When Fe3Al (space group Fm-3m) is calculated with PET-OMat-S (machine-learned potential), the volume per atom is 11.7 A^3/atom.
When AuRhO2 (space group R-3m) is calculated with SevenNet-l3i5 (machine-learned potential) (remark: without LO-TO splitting), the highest phonon wavenumber at q = 0 (without LO–TO splitting) is 679 cm^-1.
We ran r²SCAN+rVV10 on V2TiS4Se2 (space group P3m1) and found that its volume per atom is 19.7 A^3/atom.
When Zr6O2N (space group P-31m) (on the lattice of Zr6C2N) is calculated with DFT (PBEsol), the single-crystal elastic constant C33 is 259.3 GPa, the single-crystal elastic constant C44 is 64.61 GPa, the Poisson's ratio νH in the Hill approximation is 0.257, the longitudinal sound velocity vl (polycrystalline) is 6.118 km/s, the transverse acoustic velocity vT in polycrystalline form is 3.499 km/s and the ΘD (elastic) is 454.6 K.
We ran RPA@r²SCAN on TiCo2Al5 (space group I4/mmm) and found that its formation energy is -0.45 eV per atom.
We ran HSE06 hybrid DFT on Hf3Ti3CoSeS (space group P-6) and found that its formation energy is -0.71 eV per atom.
When Mg3Cd2ZnSe6 (space group P-4m2) is calculated with HSE06 hybrid DFT, the density is 4.354 g/cm3, the mean nearest-neighbour (NN) spacing is 2.566 Å, the lattice parameter along the a axis is 4.221 Å, the c lattice constant is 17.92 Å and the average distance from the Se site to its 4 nearest neighbors is 2.586 Å.
When ordered In0.4Al0.6P0.2As0.8 (space group Imm2) (+3% biaxial strain parallel to (001), zero out-of-plane strain) is calculated with evGW@r²SCAN, the calculated band-gap energy is 1.61 eV.
When SrMg2Bi2O8 (space group R-3) is calculated with MACE-MPA-0 (machine-learned potential) (remark: without LO-TO splitting), the highest phonon wavenumber at q = 0 (without LO–TO splitting) is 626 cm^-1.
We ran SevenNet-l3i5 (machine-learned potential) on Cr4CoRh (space group F-43m) and found that its polycrystalline shear modulus in the Voigt-Reuss-Hill approximation is 77.55 GPa, its Young's modulus (Voigt–Reuss–Hill average) is 206.4 GPa, its single-crystal elastic constant C11 is 295.6 GPa, its single-crystal elastic constant C12 is 157.3 GPa, its single-crystal elastic constant C44 is 83.76 GPa and its Poisson's ratio νH in the Hill approximation is 0.331.
When CaAl2Te4 (space group P-42m) is calculated with DFT-LDA (remark: without LO-TO splitting), the highest phonon wavenumber at q = 0 (without LO–TO splitting) is 361 cm^-1.
We ran HSE06@PBE on GeSSe (space group I2_12_12_1) and found that its calculated band-gap energy is 2.82 eV.
When ordered In0.625Al0.125Ga0.25P0.125As0.875 (space group Pm) (biaxially strained by -1.5% in the (100) plane) is calculated with PET-MAD-S 1.6 (machine-learned potential), the total energy per atom referenced to zero strain is 4.317 meV/atom and the direction-averaged in-plane stress σip (positive for tension) is -1.824 GPa.
We ran HSE06 hybrid DFT on ordered Rb0.5K0.5CO (space group Cmcm) (+3% [010] uniaxial strain, lateral dimensions fixed) (remark: doubtful) and found that its harmonic average of the effective mass of holes over crystal directions is 2.814 m_e.
We ran BEEF-vdW on ordered Hf0.5Zr1.5NiGeSi (space group Cm) (biaxially strained by -4.5% in the (010) plane) (remark: doubtful: the average over energy may be far from the value at the Fermi level itself, and can even change the other way) and found that its electronic DOS in a window of about ±0.2 eV centered on the Fermi energy is 0.465 states/eV per atom.
When Mn6Ge2P (space group P-62m) (without spin polarization) is calculated with DFT (PBEsol) (remark: doubtful), the electronic DOS in a window of about ±0.2 eV centered on the Fermi energy is 1.404 states/eV per atom.
When Co7CuNi2 (space group P3m1) is calculated with MACE-MPA-0 (machine-learned potential), the single-crystal elastic constant C44 is 71.08 GPa, the Poisson's ratio νH in the Hill approximation is 0.302, the longitudinal sound velocity vl (polycrystalline) is 5.896 km/s, the transverse acoustic velocity vT in polycrystalline form is 3.139 km/s and the ΘD (elastic) is 469.4 K.
We ran r2SCAN meta-GGA on BaPbSn2O6 (space group Amm2) (remark: doubtful) and found that its harmonic average of the effective mass of holes over crystal directions is 1.293 m_e.
We ran r2SCAN meta-GGA on AlNi (space group C2/m) (biaxially strained by +1.5% in the (001) plane) and found that its longest Ni bond length in the first coordination shell is 2.830 Å and its lattice strain Δd/d0 of the (001) planes is -0.896 %.
When MnRh2Al4 (space group P4/mmm) (same cell size and shape as MnRh2Cd4) is calculated with MACE-MPA-0 (machine-learned potential), the K0 is 29 GPa.
When Pt2VTeSe5 (space group Cm) is calculated with WC, the electronic DOS in a window of about ±0.2 eV centered on the Fermi energy is 0.336 states/eV per atom, the spin polarization near the Fermi level is 10.87 % and the maximum site-projected spin moment is 1.069 μB.
We ran PBEsol+U on Sr3ZrTi2O9 (space group P-3m1) and found that its me* is 0.62 m_e.
When Ag3Al5 (space group Cm) (biaxially strained by +2% in the (001) plane) is calculated with HSE06 hybrid DFT, the calculated band-gap energy is 0.00 eV.
When Zn6SSeTe4 (space group P3m1) is calculated with r2SCAN meta-GGA, the formation energy is -0.63 eV per atom.
When La3SnN2 (space group I4/mmm) (same cell size and shape as La3SnO2) is calculated with AM05, the electronic DOS in a window of about ±0.2 eV centered on the Fermi energy is 0.587 states/eV per atom.
We ran DFT (PBEsol) on TaNb2Si2 (space group P4/mbm) (biaxially strained by +1.6% in the (110) plane) and found that its electronic DOS in a window of about ±0.2 eV centered on the Fermi energy is 0.619 states/eV per atom, its total energy per atom referenced to zero strain is 8.854 meV/atom and its direction-averaged in-plane stress σip (positive for tension) is 5.954 GPa.
When Cd2HgSSe2 (space group P-3m1) is calculated with mTASK, the electronic DOS in a window of about ±0.2 eV centered on the Fermi energy is 0.214 states/eV per atom.
We ran MACE-MPA-0 (machine-learned potential) on A-type europium sesquioxide (space group P-3m1) and found that its volume per atom is 15.0 A^3/atom. In the lab, Eu2O3 (Ia-3) shows a volume of 16.05 Å³/atom (diffraction).
When cubic perovskite TlNiF3 (space group Pm-3m) (+2% biaxial strain parallel to (110), zero out-of-plane strain) is calculated with r2SCAN meta-GGA, the magnetization M is 0.00 Bohr magnetons per atom. As measured, unstrained TlNiF3 (6H, P63/mmc) has a saturation moment per atom of 0.084 μB (77 K).
When ordered Mg0.25Hg0.25Zn0.5Te (space group Amm2) (+2% biaxial strain parallel to (010), zero out-of-plane strain) is calculated with HSE06 hybrid DFT, the calculated band-gap energy is 1.20 eV.
We ran HSE06 hybrid DFT on Cu2ZnGeTe4 (space group I-42m) (strained +1.12% in shear between [001] and [100]) and found that its calculated band-gap energy is 0.37 eV.
When MnFe5Ni6 (space group Cmmm) is calculated with DFT (PBEsol), the magnetization M is 1.56 Bohr magnetons per atom.